Computed values

Within SCAN0, CuAgAl2Te4 in P1 (biaxially strained by +3% in the (001) plane) is found to have a computed direct gap Eg,dir of 1.524 eV.
Within r2SCAN meta-GGA, SrMg2O3 in Immm is found to have a computed direct gap Eg,dir of 4.087 eV.
β-UCdO4 (+2.4% uniaxial deformation along [001], cell otherwise fixed) was studied in HISS, where its computed direct gap Eg,dir equals 4.799 eV.
Within DD-r2SCANH, C18H10Cl2O2S2 in P-1 (at 1.5 GPa) is found to have a computed direct gap Eg,dir of 2.680 eV. When C18H10Cl2O2S2 (P-1) at ambient pressure is measured, the optical gap is 2.08 eV (295 K, optical spectroscopy).
Sc2OS2 in P4/nmm (biaxially strained by +3.6% in the (001) plane) was studied in HSE06 hybrid DFT, where its computed direct gap Eg,dir equals 1.071 eV.
Within HSE12, PdSBr in C2/m (+3% (001) biaxial strain, out-of-plane dimension fixed) is found to have a computed direct gap Eg,dir of 2.065 eV.
La4SiGeBr4 in P2/m (+1.2% shear strain between [100] and [010]) was studied in B1WC, where its computed direct gap Eg,dir equals 0.949 eV.
Within HSE06 hybrid DFT, Ti4Co3IrSb4 in P-43m is found to have a computed direct gap Eg,dir of 1.133 eV and a median energy of optical transitions of 4.077 eV.
Within HSE06 hybrid DFT, rock-salt CaO in Fm-3m is found to have a computed direct gap Eg,dir of 5.734 eV. Measurements on it find a smallest direct gap of 6.88 eV (NaCl structure, 2 K, at X).
ordered Rb0.8Cs0.2H in R-3m was studied in vdW-DF3-opt2, where its computed direct gap Eg,dir equals 2.555 eV.
2H-barium nickelate (biaxially strained by +2% in the (11-20) plane) was studied in vdW-DF3-opt2, where its computed direct gap Eg,dir equals 1.227 eV.
Within HSE06 hybrid DFT, SrAuO2 in C2/m ([010] axis strained uniaxially by -0.5%) is found to have a computed direct gap Eg,dir of 3.071 eV, an E_strain of 0.227 meV atom⁻¹ and a uniaxial stress (+ tensile, − compressive) of -0.752 GPa.
Within DFT (PBEsol), NaAlSe2 in I-42d is found to have a computed direct gap Eg,dir of 2.525 eV.
Within MS2, NaBeSb in P4/nmm is found to have a computed direct gap Eg,dir of 0.589 eV.
Within GW (G0W0 from r2SCAN), δ-potassium hexafluoroaluminate is found to have a computed direct gap Eg,dir of 10.57 eV.
C4H16Cl6N2Pt in Immm (at 8 GPa) was studied in r2SCANh, where its computed direct gap Eg,dir equals 2.985 eV.
Within PBEsol+D3(BJ), CH4N2Se in P4/nmm is found to have a computed direct gap Eg,dir of 3.692 eV.
SnGa4S7 in Pc was studied in revM06, where its computed direct gap Eg,dir equals 5.155 eV. In experiments on SnGa4S7 (Pc), the band gap is 3.1 eV (monoclinic).
Within r2SCAN meta-GGA, BeCdSi2As4 in I-4 is found to have a computed direct gap Eg,dir of 1.543 eV.
Ba2TiSTe2Se in Immm (at the lattice parameters of Ba2ZrSTe2Se) was studied in HSE06 hybrid DFT (remark: doubtful), where its computed direct gap Eg,dir equals 0.246 eV.
Within evGW@r2SCAN, In3GaAl2Sb6 in C222 is found to have a computed direct gap Eg,dir of 1.007 eV.
Within PBEsol0, MnSTe in F-43m (remark: doubtful) is found to have a computed direct gap Eg,dir of 1.123 eV.
BeHg3Te4 in P-4m2 was studied in HSE06 hybrid DFT, where its computed direct gap Eg,dir equals 0.557 eV.
Within GW (G0W0 from r2SCAN), AuZnI3 in C2/m (at the lattice parameters of InZnI3) (remark: doubtful: a control may not isolate what it is meant to, or may not be quite as described) is found to have a computed direct gap Eg,dir of 4.076 eV and a median energy of optical transitions of 7.905 eV.